DFT (PBEsol) gives NiPd6Sn (P4/mmm) an average volume per atom of 14.7 A^3/atom. r²SCAN+rVV10 gives ScIrS3 (C2/m) an average volume per atom of 18.9 A^3/atom. r²SCAN+rVV10 predicts that SnOS (R-3m) has an average volume per atom of 17.0 A^3/atom. DFT (PBEsol) gives ZrFe2Si2 (I4/mmm) an average volume per atom of 13.4 A^3/atom. Experiment gives FeTa2O6 (P42/mnm) a volume of 11.58 Å³/atom (diffraction). r²SCAN+U+rVV10 gives trirutile FeTa2O6 an average volume per atom of 11.5 A^3/atom. r²SCAN+rVV10 predicts that SrSn2Sb2 (R-3m) has an average volume per atom of 32.1 A^3/atom. r²SCAN+rVV10 predicts that Ga2SiS5 (P42/m) has an average volume per atom of 21.6 A^3/atom. Measurements on CdS (F-43m) find a volume of 24.81 Å³/atom (diffraction). r²SCAN+rVV10 gives rock-salt CdS (Fm-3m) an average volume per atom of 20.0 A^3/atom. DFT (r2SCAN) gives CaAlGe3 (P-3m1) an average volume per atom of 22.5 A^3/atom. r²SCAN+rVV10 gives Sr2N (R-3m) an average volume per atom of 29.3 A^3/atom. r²SCAN+U gives Ga2GeO5 (Pnnm) an average volume per atom of 12.3 A^3/atom. DFT (r2SCAN) predicts that ZrW2B6 (R-3m) has an average volume per atom of 9.5 A^3/atom. DFT (r2SCAN) gives ZrTi2Ni3As (Cmmm) an average volume per atom of 14.6 A^3/atom. DFT (r2SCAN) gives Ba4CaGe (R-3m) an average volume per atom of 56.4 A^3/atom. As measured, KTeF5 (Pbcm) has a volume of 17.48 Å³/atom (diffraction). r²SCAN+rVV10 predicts that KTeF5 (Pbcm) has an average volume per atom of 16.4 A^3/atom. DFT (r2SCAN) gives Cs2NiAs2 (Cmcm) an average volume per atom of 36.3 A^3/atom.